Computed values

## PtTiCu₂ in Cmmm, no. 65
PET-OMat-S (machine-learned potential) results
wavenumber of the lowest-lying optical phonon at the Brillouin zone centre (negative if imaginary): 84.89 1/cm

## AlIn3O4F4 in P3m1
r²SCAN results
transverse elastic wave velocity in the polycrystal: 2.717 km/s
θD from elastic constants: 375.8 K

## ordered Ga₀.₂₅Al₀.₇₅As₀.₂₅Sb₀.₇₅ in Amm2, no. 38
PBEsol+D3(BJ) results
average volume per atom: 26.7 Å3/atom

## RuAg₃ in P6̄m2, no. 187
BEEF-vdW results
remark: doubtful
formation enthalpy: 0.31 eV atom⁻¹

## K₂PbHfTe₄ in P2/m, no. 10, at a pressure of 1 GPa
PET-OMAD-S (machine-learned potential) results
wavenumber of the lowest-lying optical phonon at the Brillouin zone centre (negative if imaginary): 33.52 1/cm

## ordered SnS₀.₂₅Se₀.₂₅Te₀.₅ in R3̄m, no. 166
AM05 results
average volume per atom: 28.0 Å3/atom

## SrVO₂ in R3̄m, no. 166
r²SCAN results
remark: not the ground state
largest local magnetic moment (spin contribution): 2.385 μB

## MgLaPd₂ in P4/mmm, no. 123
r2SCAN+SOC results
remark: doubtful
DOS within ~0.2 eV of EF: 0.379 states/eV per atom

## Na₂CuAsS₄ in I4̄2m, no. 121, in the Na₂CuSbS₄ lattice
PBEsol+U results
calculated band gap: 1.00 eV

## W2CuRh in Pmm2
r²SCAN results
average volume per atom: 14.2 Å3/atom

## ottemannite ditin trisulfide in Pnma, no. 62, -1% isotropic strain within the (001) plane
LDA results
average volume per atom: 21.9 Å3/atom
measured: unstrained Sn2S3 (Pnma): volume = 23.28 Å³/atom (diffraction)

## TiAgNiAl in F4̄3m, no. 216
r²SCAN results
mass density: 6.933 g/cm^3
mean NN distance: 2.658 Å
lattice constant a: 6.138 Å
average Ag-site bond length (8 nearest neighbors): 2.658 Å